Calculated properties

ordered Zr0.5Ti0.5O2 in P4/nbm by rev-vdW-DF2 -> electron effective mass m* 3.11 m₀
MgCdSSe in R3m, +1.5% uniaxial strain along [11-20] by PET-OMat-S+D3(BJ) (machine-learned potential) -> total energy per atom referenced to zero strain 0.792 meV/atom, uniaxial stress (+ tensile, − compressive) 0.643 GPa
W2Mo2S5Se3, sheet, +2.4% uniaxial strain in its plane, at right angles to a shortest lattice vector by optB88-vdW -> directional harmonic mean hole mass ⟨1/m_h*⟩⁻¹ 2.340 m₀, total energy per atom referenced to zero strain 6.469 meV/atom, uniaxial stress as force per unit width (positive for tension) 2.780 N/m
rock-salt ZrN in Fm-3m, +1% biaxial strain in the (001) plane by LDA -> average DOS within approximately ±0.2 eV of the Fermi level 0.325 states/eV per atom, mean carrier speed at the Fermi energy 10.36 10⁵ m/s, total energy per atom referenced to zero strain 4.795 meV/atom, ⟨σ_∥⟩ (tension positive) 6.403 GPa
TiSiC2 in P3m1, P3m1 order with 38% unlike pairs by HSE06 -> calculated E_gap 1.50 eV
BiSbSe2Te in R3m by LDA (remark: doubtful: the gap is so narrow that the bands may be inverted) -> electron effective mass m* 0.10 m₀
CuInSe2, sheet by PBEsol (remark: doubtful: it includes the strain energy of another functional's geometry) -> heat of formation -0.21 eV/atom
In2O3 (indium oxide) in P-3m1 by LAK -> mean atomic volume 12.8 Å3/atom [measured: In2O3 (R-3c): volume = 12.61 Å³/atom (diffraction)]
cubic CsO4Cl in F-43m by PBE -> unit cell dimension a 8.085 Å, D_calc 2.920 g cm⁻³, average nearest-neighbour interatomic distance 1.791 Å [measured: a = 8 Å (H0_5, high-temperature cubic form, above 230 C); CsO4Cl (H0_2, Pnma): density = 3.327 g/cm³]
ZrIr4Zn intermetallic in F-43m, at 6 GPa by r2SCAN -> average DOS within approximately ±0.2 eV of the Fermi level 0.711 states/eV per atom
YGa2BN4 in Pm by PBEsol -> D_calc 5.371 g cm⁻³, average nearest-neighbour interatomic distance 1.790 Å, unit cell dimension a 5.101 Å, length of lattice vector b 3.243 Å, cell parameter along the c axis 5.517 Å, conventional unit-cell parameter β 90.32 degrees
MoSeTe, sheet, +2% biaxial strain in its plane by r2SCAN (remark: doubtful) -> electron affinity 4.48 eV
CoNiSi4 (cobalt nickel silicide) in P4/mmm, +1.5% biaxial strain in the (001) plane, other dimensions held by SevenNet-0 (machine-learned potential) -> total energy per atom referenced to zero strain 5.640 meV/atom, ⟨σ_∥⟩ (tension positive) 4.498 GPa
ordered Ge0.125Si0.875 in Amm2, -0.5% uniaxial strain along [001] by HSE06 -> calculated lowest direct bandgap 1.242 eV
Na3Cl2I in P-3m1, +0.8% biaxial strain in the (0001) plane by PET-MAD-S 1.6 (machine-learned potential) -> mean atomic volume 25.7 Å3/atom
TiTa2Nb2N5 in I4/mmm by PET-OMAD-S (machine-learned potential) -> heat of formation -1.33 eV/atom